Calculated properties

crystal  symmetry  theory  V/N [Å3/atom]  expt.
PtRh5Cr6  Immm, orthorhombic  PET-OMat-S (machine-learned potential)  13  -
Bi3ScO6  P21/c, monoclinic  r2SCAN  15  -
Au3Rb5O2  Pbam, orthorhombic  HSE06  31  volume = 29.92 Å³/atom (diffraction)
La4RhPd  P4/mcc  PBEsol  27  -
AlYO3  Pnma, orthorhombic  HSE06  10  AlYO3 (P63/mmc): volume = 12.34 Å³/atom (diffraction)
Pd4CaSr3P4  Pmm2, orthorhombic  PBEsol  21  -
PdIr5  P4/mmm, tetragonal  PET-OMat-S (machine-learned potential)  15  -
Al3RhSc3Si2  P-62m, hexagonal  r2SCAN+rVV10  17  -